Simulation summary

LaCO(010) (space group C2/m, monoclinic), 5.9 Å thick film by GGA-PBEsol => electron affinity 1.61 eV
strontium zirconate (SrZrO$_3$) (space group C2/c, monoclinic), (001) surface, 5.5 Å thick film by HLE16 => electron affinity 2.71 eV
ordered In$_{0.25}$Al$_{0.75}$P$_{0.5}$Sb$_{0.5}$(11$\bar{2}$0) (space group P3m1, trigonal), 4.2 Å thick film by SCAN+rVV10 => electron affinity 3.71 eV
CdIn$_4$As$_4$Se(11$\bar{2}$0) (space group R3m, rhombohedral), 8.6 Å thick film by GGA-PBEsol => electron affinity 4.16 eV
Sr4CaO5 (space group I4/m), (110) surface, 22.6 Å film by HSE (remark: doubtful: two programs disagree under PBEsol) => electron affinity 0.85 eV
zinc oxide (ZnO) (space group Pnma, orthorhombic), (100) surface, 8.5 Å thick film by GGA-PBEsol => electron affinity 4.77 eV; vs experiment: ZnO (P63mc): electron affinity 4.35 eV (approximate)
LaYBi2 (space group R-3m), (11-20) surface, 9.1 Å film by r²SCAN => electron affinity 3.64 eV
Sn$_3$Ge$_2$Si(100) (space group I$\bar{4}$m2, tetragonal), 4.3 Å layer with hydrogen surface passivation by r²SCAN => electron affinity 3.19 eV
ordered PbS$_{0.5}$Se$_{0.5}$(110) (space group P4/nmm, tetragonal), 12.3 Å thick film by HSE03 => electron affinity 2.99 eV
ZnGePAs (space group Cc), (010) surface, 3.9 Å film by r²SCAN+D3(BJ) => electron affinity 4.37 eV
MgCdS2 (space group Pmc21), (010) surface, 14.1 Å film by r²SCAN => electron affinity 3.89 eV
Na$_2$H$_6$PtO$_6$ (space group P$\bar{3}$, trigonal), sheet, 2L by r²SCAN+rVV10 => electron affinity 1.59 eV
K$_2$PdS$_2$(010) (space group Cmc2$_1$, orthorhombic), 22.9 Å thick film by HSE => electron affinity 2.46 eV
silver thioarsenate (Ag$_3$AsS$_4$) (space group Pmn2$_1$, orthorhombic), (100) surface, 3.9 Å thick film by MS0 => electron affinity 3.66 eV
LiTlCl$_4$ (space group C2/m, monoclinic), sheet, 3L by rVV10 => electron affinity 6.28 eV
BaV2F12 (space group P1), sheet, 1 layer by SG4 => electron affinity 6.61 eV
Ca$_2$BeN$_2$(100) (space group I4/mmm, tetragonal), 3.5 Å thick film by HSE => electron affinity 1.22 eV
ordered YOBr$_{0.5}$I$_{0.5}$ (space group P4mm, tetragonal), sheet, 1-layer by HSE12 (remark: doubtful) => electron affinity 2.17 eV
cadmium selenide (CdSe) (space group P4$_2$/mnm, tetragonal), (110) surface, 7.9 Å thick film by HISS => electron affinity 4.14 eV; vs experiment: CdSe (wurtzite, P63mc): electron affinity 4.95 eV (300 K)
HfSnPtSe$_6$ (space group Cm, monoclinic), sheet, 2L by GGA-PBEsol => electron affinity 4.80 eV
Cs$_2$CaClI$_3$(010) (space group Immm, orthorhombic), 9.1 Å thick film by HSEsol => electron affinity 1.58 eV
Ba$_2$ThCu$_2$Se$_5$(010) (space group C2/m, monoclinic), 6.3 Å thick film by HSEsol => electron affinity 3.34 eV
Rb$_2$PdBr$_4$Cl$_2$(101) (space group I4/mmm, tetragonal), 5.9 Å thick film by r²SCAN => electron affinity 5.32 eV
α-SnO (space group P4/nmm), sheet, 3 layers by r²SCAN => electron affinity 3.75 eV; vs experiment: SnO (P4/nmm): electron affinity 3.8 eV (printed film about 4 nm thick, UPS)
Rb$_2$CdF$_2$Cl$_2$, (100) film, around 9 Å in thickness, indices relative to the ordered structure's axes, outermost Cd exchanged for Cu by HSE => electron affinity 3.98 eV
calcium peroxide (CaO$_2$) (space group Immm, orthorhombic), (001) surface, 11.4 Å thick film by optB88-vdW => electron affinity 2.63 eV
ordered PbS$_{0.25}$Se$_{0.75}$(010) (space group C2/m, monoclinic), 8.6 Å thick film by LDA => electron affinity 3.92 eV
AuNbS$_3$ (space group P2$_1$/m, monoclinic), sheet, 1-layer by r²SCAN+rVV10 => electron affinity 5.38 eV
GdSI, Cl on the S site (ClS) in a sheet, site fraction 1/12 by HSE => electron affinity 3.71 eV
Ca$_3$VN$_3$(001) (space group Cmcm, orthorhombic), 12.5 Å thick film by r²SCAN+D3(BJ) => electron affinity 2.56 eV
Tl2ReCl2Br4 (space group C2/m), (001) surface, 17.7 Å film by optB88-vdW (remark: not the ground state) => electron affinity 4.99 eV
Ga2O3 (space group Pbcn), (100) surface, 11.0 Å film by r²SCAN => electron affinity 3.85 eV; vs experiment: Ga2O3 (C2/m): electron affinity 4 eV (single crystal, (100) face, photoemission spectroscopy)